Crystal	Symmetry	Case	Theory	Remark	Result	measured
L21 TiFe2Sn	-	+1.8% shear strain between [001] and [110]	DFT-HSE06	-	calculated minimum vertical band gap 1.558 eV; strain energy per atom 2.035 meV per atom; shear stress 2.734 GPa	-
Au2HgSnSeTe3	Cm, monoclinic	-	DFT-PBEsol	-	lowest optical phonon frequency at Γ (imaginary shown as negative) 13.96 cm-1	-
Sc4Ru	I4/m, tetragonal	-	DFT-r2SCAN	-	density ρ 4.307 g/cm³; avg. NN distance r_NN 2.748 Å; lattice parameter a 8.134 Å; unit-cell edge length c 3.273 Å; mean distance d_avg of the 12 nearest atoms from the Sc site 3.176 Å	-
Mg2ScWS3O3	P1, triclinic	-	DFT-PBEsol	-	B_0 95 GPa	-
NbTaAl	Imma, orthorhombic	on the lattice of NbWAl	HSEsol	-	DOS within ~0.2 eV of E_F 0.514 states/eV per atom	-
RbTlI2O6	Pm, monoclinic	on the lattice of KRbI2O6	DFT-PBEsol	-	calculated bandgap energy 2.16 eV	-
AgZn2InSe4	I-42m, tetragonal	-	DFT-HSE06	-	electron effective mass m* 0.12 m0	-
Gd2S3-type Y2O3	-	-	DFT-r2SCAN	without LO-TO splitting	highest Γ-point phonon frequency 598 cm-1	Y2O3 (Ia-3): highest zone-centre phonon 592 cm⁻¹ (powder, Raman)